Ta3Co7NiAl (P3m1) | r2SCAN | density: 11.41 g/cm³ | mean distance to the nearest neighbour: 2.472 Å | lattice constant a: 4.698 Å | lattice constant c: 7.928 Å | mean distance from the Ni site to its 6 nearest neighbours: 2.400 Å
CrAg3 (I4/mmm) | r2SCAN | density: 9.161 g/cm³ | mean distance to the nearest neighbour: 2.869 Å | lattice constant a: 4.138 Å | lattice constant c: 7.954 Å | mean distance from the Ag site to its 12 nearest neighbours: 2.888 Å
BaPd3O4 (Cmmm) | r2SCAN | density: 6.687 g/cm³ | mean distance to the nearest neighbour: 2.126 Å | lattice constant a: 5.830 Å | lattice constant b: 11.55 Å | lattice constant c: 3.841 Å | mean distance from the Pd site to its 4 nearest neighbours: 2.035 Å
CaHgZnSi2 (I-4m2) | r2SCAN | density: 6.069 g/cm³ | mean distance to the nearest neighbour: 2.632 Å | lattice constant a: 4.392 Å | lattice constant c: 10.28 Å | mean distance from the Hg site to its 4 nearest neighbours: 2.612 Å
PtSeS (Pm), 50% unlike-species pairs, Pm ordering | HSE06+D3 | density: 8.290 g/cm³ | mean distance to the nearest neighbour: 2.412 Å | lattice constant a: 6.248 Å | lattice constant b: 3.606 Å | lattice constant c: 11.09 Å | β of the conventional cell: 101.0 °
HfMo2S8 (P-3m1) | r2SCAN+D3(BJ) | density: 3.804 g/cm³ | mean distance to the nearest neighbour: 2.196 Å | lattice constant a: 7.170 Å | lattice constant c: 6.146 Å | mean distance from the Hf site to its 6 nearest neighbours: 2.496 Å
Cu3AsS4 (P-43m), uniaxially strained by +2% along [001] | r2SCAN | density: 4.477 g/cm³ | mean distance to the nearest neighbour: 2.276 Å | shortest distance from S to its first shell of neighbours: 2.270 Å | longest distance from S to its first shell of neighbours: 2.301 Å | mean transverse strain: -0.757 % [experimental value: unstrained Cu3AsS4 (orthorhombic, Pmn21): density = 4.37 g/cm³ (experimental)]
N2Te3O (Cc) | r2SCAN+D3(BJ) | density: 5.895 g/cm³ | mean distance to the nearest neighbour: 1.966 Å | lattice constant a: 9.092 Å | lattice constant b: 9.182 Å | lattice constant c: 6.759 Å | β of the conventional cell: 121.5 °
SrCaPd2Sn4Si2 (C2) | r2SCAN | density: 6.130 g/cm³ | mean distance to the nearest neighbour: 2.715 Å | lattice constant a: 6.717 Å | lattice constant b: 10.77 Å | lattice constant c: 6.590 Å | β of the conventional cell: 97.92 °
Li3AcAs2 (P-3m1) | PBEsol | density: 5.530 g/cm³ | mean distance to the nearest neighbour: 2.732 Å | lattice constant a: 4.385 Å | lattice constant c: 7.171 Å | mean distance from the As site to its 4 nearest neighbours: 2.631 Å
Ca2ScBiO6 (R-3) | HSE06 | density: 5.426 g/cm³ | mean distance to the nearest neighbour: 2.128 Å | lattice constant a: 5.693 Å | lattice constant c: 14.06 Å | mean distance from the Ca site to its 6 nearest neighbours: 2.476 Å
PtCoAl (P63/mmc) | PBEsol | density: 12.13 g/cm³ | mean distance to the nearest neighbour: 2.459 Å | lattice constant a: 4.102 Å | lattice constant c: 5.278 Å | shortest distance from Pt to another atom: 2.639 Å
CdFeRh4Al2 (P4/mmm) | r2SCAN | density: 9.379 g/cm³ | mean distance to the nearest neighbour: 2.608 Å | lattice constant a: 4.277 Å | lattice constant c: 6.135 Å | mean distance from the Cd site to its 8 nearest neighbours: 2.681 Å
BaZnGa2Ge (F222), F222 ordered phase | r2SCAN | density: 6.206 g/cm³ | mean distance to the nearest neighbour: 2.792 Å | lattice constant a: 6.493 Å | lattice constant b: 10.54 Å | lattice constant c: 19.45 Å
Co5Ti6 (Immm) | r2SCAN | density: 6.456 g/cm³ | mean distance to the nearest neighbour: 2.501 Å | lattice constant a: 4.071 Å | lattice constant b: 5.992 Å | lattice constant c: 12.27 Å | mean distance from the Ti site to its first shell of neighbours: 2.725 Å
Mg2Pb4I11Br (Pm) | rVV10 | density: 5.527 g/cm³ | mean distance to the nearest neighbour: 3.139 Å | lattice constant a: 7.621 Å | lattice constant b: 4.425 Å | lattice constant c: 21.10 Å | β of the conventional cell: 96.59 °
Zr2Mn6B (Fm-3m) | PBEsol | density: 7.560 g/cm³ | mean distance to the nearest neighbour: 2.184 Å | lattice constant a: 7.716 Å | mean distance from the Mn site to its first shell of neighbours: 2.028 Å
LuCuNiGe2 (I-4m2) | PBEsol | density: 9.469 g/cm³ | mean distance to the nearest neighbour: 2.490 Å | lattice constant a: 3.942 Å | lattice constant c: 9.985 Å | mean distance from the Lu site to its 16 nearest neighbours: 3.110 Å
Ba2SrCoSe6 (Fm-3m) | r2SCAN | density: 5.205 g/cm³ | mean distance to the nearest neighbour: 2.666 Å | lattice constant a: 10.45 Å | mean distance from the Co site to its 6 nearest neighbours: 2.336 Å
FeRhNi6 (Fmmm) | PBEsol | density: 9.654 g/cm³ | mean distance to the nearest neighbour: 2.455 Å | lattice constant a: 4.987 Å | lattice constant b: 7.083 Å | lattice constant c: 9.952 Å | mean distance from the Fe site to its 12 nearest neighbours: 2.500 Å
ZrTiSe4 (P2/m) | r2SCAN+D3(BJ) | density: 5.320 g/cm³ | mean distance to the nearest neighbour: 2.590 Å | lattice constant a: 6.083 Å | lattice constant b: 3.670 Å | lattice constant c: 6.361 Å | β of the conventional cell: 90.05 °
NbCo6Ni5 (Cmmm) | PBEsol | density: 9.308 g/cm³ | mean distance to the nearest neighbour: 2.375 Å | lattice constant a: 4.091 Å | lattice constant b: 12.44 Å | lattice constant c: 5.190 Å | mean distance from the Ni site to its first shell of neighbours: 2.514 Å
MgMnCo2 (R-3m) | PBEsol (remark: doubtful) | density: 6.915 g/cm³ | mean distance to the nearest neighbour: 2.470 Å | lattice constant a: 4.059 Å | lattice constant c: 9.952 Å | mean distance from the Co site to its 8 nearest neighbours: 2.486 Å
VTa2TiN4 (P3m1) | r2SCAN | density: 10.69 g/cm³ | mean distance to the nearest neighbour: 2.155 Å | lattice constant a: 2.885 Å | lattice constant c: 11.14 Å | mean distance from the Ta site to its first shell of neighbours: 2.223 Å
Cr3Ru4Zn (R-3m) | PBEsol | density: 10.19 g/cm³ | mean distance to the nearest neighbour: 2.514 Å | lattice constant a: 4.162 Å | lattice constant c: 20.39 Å | mean distance from the Cr site to its first shell of neighbours: 2.675 Å
LaCoSnN (P4/nmm) | r2SCAN | density: 7.436 g/cm³ | mean distance to the nearest neighbour: 2.294 Å | lattice constant a: 3.935 Å | lattice constant c: 9.535 Å | mean distance from the Sn site to its first shell of neighbours: 2.167 Å
Sc4SbTe2Se (I4/mmm) | r2SCAN | density: 5.418 g/cm³ | mean distance to the nearest neighbour: 2.851 Å | lattice constant a: 5.804 Å | lattice constant c: 11.57 Å | mean distance from the Sb site to its 6 nearest neighbours: 2.936 Å
RaZn2P2 (P-3m1) | r2SCAN | density: 6.051 g/cm³ | mean distance to the nearest neighbour: 2.650 Å | lattice constant a: 4.166 Å | lattice constant c: 7.646 Å | mean distance from the Zn site to its 4 nearest neighbours: 2.493 Å
CH4N2Te (P4/nmm) | r2SCAN+D3(BJ) | density: 2.679 g/cm³ | mean distance to the nearest neighbour: 1.188 Å | lattice constant a: 5.761 Å | lattice constant c: 6.411 Å | mean distance from the Te site to its first shell of neighbours: 1.985 Å
Ti2Mo2C3N (R-3m) | r2SCAN | density: 6.960 g/cm³ | mean distance to the nearest neighbour: 2.140 Å | lattice constant a: 3.047 Å | lattice constant c: 30.07 Å | mean distance from the Mo site to its 6 nearest neighbours: 2.177 Å
Ta2Al (I4/mmm) | r2SCAN | density: 12.44 g/cm³ | mean distance to the nearest neighbour: 2.827 Å | lattice constant a: 3.421 Å | lattice constant c: 8.870 Å | mean distance from the Ta site to its 10 nearest neighbours: 2.858 Å [experimental value: Ta2Al (P42/mnm): density = 12.774 g/cm³ (X-ray)]
Rb3CrO8 (I-42m) | PBEsol | density: 3.866 g/cm³ | mean distance to the nearest neighbour: 1.813 Å | lattice constant a: 6.945 Å | lattice constant c: 7.771 Å | mean distance from the Rb site to its first shell of neighbours: 3.005 Å [experimental value: a = 6.982 Å (powder X-ray diffraction)]